{"formula": "SrFePt", "sg": "Imma", "case": "uniaxially strained by -1.2% along [100]", "xc": "PBEsol", "atomic volume [Å³/atom]": 18.5}
{"formula": "cubic CrN", "measured": "volume 8.92 Å³/atom (diffraction)", "xc": "MACE-MPA-0 (machine-learned potential)", "remark": "not the ground state", "atomic volume [Å³/atom]": 8.7}
{"formula": "YScGa4N6", "sg": "Cm", "xc": "PBEsol", "atomic volume [Å³/atom]": 12.7}
{"formula": "Al3AsSb2", "sg": "P3m1", "case": "biaxially strained by -1.5% in the (11-20) plane", "xc": "LDA", "atomic volume [Å³/atom]": 25.8}
{"formula": "InGaTe2", "sg": "I222", "case": "biaxially strained by +1% in the (100) plane", "xc": "PET-OMat-S (machine-learned potential)", "atomic volume [Å³/atom]": 31.7}
{"formula": "GdRu4Ga8", "sg": "I4/mmm", "xc": "PET-OMat-S (machine-learned potential)", "atomic volume [Å³/atom]": 16.3}
{"formula": "Sn3STe2", "sg": "I4/mmm", "xc": "PET-OMat-S (machine-learned potential)", "atomic volume [Å³/atom]": 30.3}
{"formula": "SbO2Br", "sg": "P4/mmm", "xc": "MACE-MPA-0 (machine-learned potential)", "atomic volume [Å³/atom]": 20.9}
{"formula": "MgHgBr4", "sg": "P-4m2", "xc": "PBE+D3", "atomic volume [Å³/atom]": 32.8}
{"formula": "KGe2Br5", "sg": "I4/mcm", "xc": "PBE", "atomic volume [Å³/atom]": 32.6}
{"formula": "MgCdZn3O5", "sg": "R3m", "case": "biaxially strained by -1.5% in the (10-10) plane", "xc": "SevenNet-l3i5+D3(BJ) (machine-learned potential)", "atomic volume [Å³/atom]": 12.8}
{"formula": "La2LuAlO6", "sg": "P-6m2", "xc": "MACE-MPA-0 (machine-learned potential)", "atomic volume [Å³/atom]": 15.0}
{"formula": "ScInGaAlS6", "sg": "R3", "case": "biaxially strained by -1.5% in the (11-20) plane", "xc": "PET-OMAD-S+D3(BJ) (machine-learned potential)", "atomic volume [Å³/atom]": 18.5}
{"formula": "Sc2InN3", "sg": "I4/mmm", "xc": "PET-OMAD-S (machine-learned potential)", "atomic volume [Å³/atom]": 11.6}
{"formula": "GeSiO4", "sg": "P21", "xc": "PBE", "atomic volume [Å³/atom]": 15.5}
{"formula": "Os2B3C", "sg": "Pmn21", "case": "at 8 gigapascals", "xc": "MACE-MPA-0 (machine-learned potential)", "atomic volume [Å³/atom]": 8.7}